First-principles data

tetragonal BaO<sub>4</sub>W by DFT (r2SCAN) => net magnetic moment μ 0.00 μ_B/atom
As<sub>2</sub>AuI<sub>8</sub>Li (#5) by DFT (r2SCAN) (remark: without LO-TO splitting) => highest Γ-point phonon frequency 232 cm⁻¹
B<sub>2</sub>BaHfO<sub>6</sub> (#148) by hybrid DFT (HSE06) => computed bandgap 6.59 eV
C<sub>3</sub>Lu<sub>2</sub>N<sub>6</sub> (#155) by DFT (r2SCAN) => electronic contribution to the dielectric constant 3.65, minimum optical phonon frequency at q = 0 64 cm⁻¹, max. Gamma-point phonon frequency (incl. LO/TO splitting) 2267 cm⁻¹, mean polar phonon frequency 157 cm⁻¹
Nb<sub>5</sub>Sb<sub>4</sub> (#87) by vdW-DF3-opt2 => cell volume per atom 21.1 Å^3/atom; vs measured: volume = 21.02 Å³/atom (diffraction)
Cd<sub>2</sub>MgP<sub>2</sub> (#164), carriers: electrons by a thermal average over PBEsol's bands (fitted to HSE06's) => HSE06 conductivity effective mass of electrons 0.227 m₀
Li<sub>2</sub>S<sub>3</sub>Si (#36) by r²SCAN+rVV10 => net magnetic moment μ 0.00 μ_B/atom
CaZn2Al2 (I4/mmm) by DFT (r2SCAN) => ħω_p (minimum over directions) 5.99 eV, highest Drude plasma frequency along any direction 6.51 eV, root-mean-square band velocity at E<sub>F</sub> 9.40 10⁵ m/s, resistivity–MFP product 11.8 10⁻¹⁶ Ω m², minimum ρλ over the transport axes 11.4 10⁻¹⁶ Ω m², ρ<sub>0λ</sub> along the worst transport axis 12.7 10⁻¹⁶ Ω m²
Li<sub>2</sub>NiP<sub>2</sub> (#71) by DFT (r2SCAN) => cell volume per atom 14.0 Å^3/atom
AcSe<sub>2</sub>Tl (#141) by DFT (r2SCAN) => cell volume per atom 33.7 Å^3/atom
Al<sub>2</sub>CoLi<sub>3</sub> (#164) by DFT (PBE) => site magnetic moment (max.) 0.24 μ_B, magnetisation μ<sub>0M</sub> 0.00 T, magnitude of the spin polarization at the Fermi level 0.0 %, magnetic energy difference ΔE = E<sub>other</sub> − E<sub>FM</sub> (lowest-energy other order) -1 meV per magnetic atom
BeF<sub>6</sub>Ni (#148) by r²SCAN+U => computed direct gap E<sub>g</sub>^dir 2.07 eV
F<sub>3</sub>K<sub>4</sub>PZn (#194) by r²SCAN+rVV10 with independent particles and HSE06's gap => independent-particle electronic dielectric constant 3.56, spread in the absorption edge across light polarizations 2.58 eV, theoretical maximum solar cell efficiency for a film 500 nm thick 13.2 %, linear absorption coefficient at a wavelength of 589 nm 0.33 per μm
Y3C4Br2 (C2/m) by r²SCAN+rVV10 => E<sub>f</sub> -0.97 eV per atom
BaCd<sub>2</sub>I<sub>6</sub> (#13) by r²SCAN+rVV10 => net magnetic moment μ 0.00 μ_B/atom
CaGeZn (#187) by r²SCAN, from the optical spectrum => intraband plasma energy ħω_p 2.20 eV
Cs<sub>2</sub>F<sub>5</sub>Lu (#119) by DFT (r2SCAN) => net magnetic moment μ 0.00 μ_B/atom
CsSn2I4Br (I4/mcm) by r²SCAN+rVV10 => conduction-band density of states effective mass 1.08 m₀, smallest principal value of the conduction-band effective mass tensor 0.33 m₀, electron effective mass in the heaviest direction 45.9 m₀, energy separation to the next conduction band at the CBM 0.31 eV, m*<sub>DOS</sub>,h 5.15 m₀, minimum eigenvalue of the hole effective-mass tensor 1.27 m₀
L21 AgAuZn<sub>2</sub> by r²SCAN, for the best-conducting or the mean polarisation => energy of the lowest-lying plasmon mode for the most conducting or the mean polarization 11.54 eV
CuORb (#139) by rev-vdW-DF2 => net magnetic moment μ 0.00 μ_B/atom
IrSnTh (#189) by DFT (PBEsol) => 300 K nanowire resistivity for a square cross section 8 nm on a side 48.5 μΩ cm
Ga<sub>2</sub>Hg<sub>3</sub>Mg<sub>5</sub> (#123) by r²SCAN, for the best-conducting or the mean polarisation => energy of the lowest-lying plasmon mode for the most conducting or the mean polarization 11.59 eV
RbScSe<sub>2</sub> (#166) by r²SCAN, of the electrons alone => optical anisotropy Δn 0.387, optical index n 2.404
rock-salt SeY by r²SCAN+rVV10 => E<sub>f</sub> -2.04 eV per atom